Calculated properties

Compound & Space group & System & expt. & Theory & Remark & Result \\
\hline
TaWC2 & C2/m, monoclinic & (001) plane strained biaxially by -2.25%, remaining dimensions unchanged & - & DFT (PBEsol) & - & density of states N(E) averaged over approximately EF ± 0.2 eV 0.339 states/eV per atom; energy relative to the unstrained structure 31.38 meV/atom; mean in-plane stress (negative in compression) -22.23 GPa \\
NiW2 & Fm-3m, cubic & lattice fixed to that of NiCu2 & - & DFT (r2SCAN) & - & density of states N(E) averaged over approximately EF ± 0.2 eV 0.942 states/eV per atom; Fermi velocity averaged over the Fermi surface 4.771 10⁵ m/s; maximum atom-resolved spin moment 0.000 μ_B \\
Cs2AuScCl6 & P-3m1 & - & - & DFT (PBEsol) & doubtful & hole effective mass (harmonic mean over directions) 3.436 m0 \\
ordered Mg0.5Zn0.5Se & R-3m, rhombohedral & uniaxial strain ∥ [0001]: +2% & - & DFT (r2SCAN) & - & volume per atom 19.9 Å3/atom \\
Ba2ZrNbO6 & P4/mmm, tetragonal & - & - & MACE-MPA-0 (machine-learned potential) & without LO-TO splitting & top zone-centre optical mode 586 cm-1 \\
InBAlN3 & P21, monoclinic & uniaxial strain ∥ [010]: -2.4% & - & DFT (PBEsol) & - & calculated band gap 2.26 eV \\
Pb2ZnH6 & I4/mmm, tetragonal & - & - & DFT (r2SCAN) & - & volume per atom 11.5 Å3/atom \\
Ga4Al4As7Sb & Pm, monoclinic & - & - & DFT (PBEsol) & - & ΔEf -0.33 eV/atom \\
ordered GaAs0.875P0.125 & P3m1, trigonal & - & - & DFT (LDA) & - & calculated direct gap Eg,dir 0.570 eV \\
ordered GaSe0.5S0.5 & P63mc, hexagonal & uniaxial strain ∥ [1-100]: +1% & - & HSE06@PBE & - & calculated direct gap Eg,dir 1.891 eV \\
SnZrSe2Te2 & - & 2D form & - & DFT (PBE) & - & density of states N(E) averaged over approximately EF ± 0.2 eV 0.270 states/eV per atom \\
Rb2KFeF6 & Fm-3m & - & - & TASK & - & magnetization M 0.50 μB/atom \\
In7PAs3Sb3 & Imm2, orthorhombic & -1% (001) biaxial strain & - & DFT (PBE) & - & volume per atom 31.7 Å3/atom \\
Ru2GeSi & P21 & - & RuSi0.5Ge0.5 (alloy, P213): band gap 0.2 eV (electrical transport) & rev-vdW-DF2 & doubtful: the gap is so narrow that the bands may be crossed or inverted & calculated direct gap Eg,dir 0.249 eV \\
TaWMoAs3 & P3m1 & - & - & DFT (PBEsol) & - & volume per atom 16.3 Å3/atom \\
BaHgFeAs2 & F222, orthorhombic & - & - & DFT (PBE) & - & ΔEf -0.29 eV/atom \\
InSb & - & uniaxial strain ∥ [111]: +1.2% & unstrained InSb (zincblende, F-43m): a = 6.479 Å, density 5.75 g/cm³ (single crystal) & DFT (PBE) & - & unit cell dimension a 6.651 Å; ρ 5.341 g/cm^3; mean nearest-neighbor separation 2.876 Å; minimum first-shell coordination distance d_min of Sb 2.876 Å; longest center-to-vertex distance in the Sb coordination polyhedron 2.891 Å; mean transverse strain ε_trans -0.254 % \\
rutile MoO2 & P42/mnm, tetragonal & - & - & DFT (PBE) & - & B0 233 GPa \\
PbMgSSe & Pmm2 & - & - & DFT (PBEsol) & - & volume per atom 30.0 Å3/atom \\
Ba4Nb2O9 & P63/m, hexagonal & +2.4% (0001) biaxial strain & - & PET-MAD-S 1.6 (machine-learned potential) & - & volume per atom 18.1 Å3/atom \\
BaSrHf2O6 & P4/mmm, tetragonal & uniaxial strain ∥ [001]: +1% & - & DFT (PBEsol) & - & mean transverse strain ε_trans -0.179 % \\
Au2InGaO4 & C2/m, monoclinic & uniaxial strain ∥ [001]: -2% & - & DFT (PBEsol) & - & volume per atom 13.2 Å3/atom \\
WS2 & Pa-3, cubic & - & - & LDA (VWN) & doubtful: it includes the strain energy of another functional's geometry & ΔE (vs. R3m phase) 650.9 meV/atom \\
La3Si2 & P4/mbm, tetragonal & - & - & SCAN & - & calculated band gap 0.00 eV \\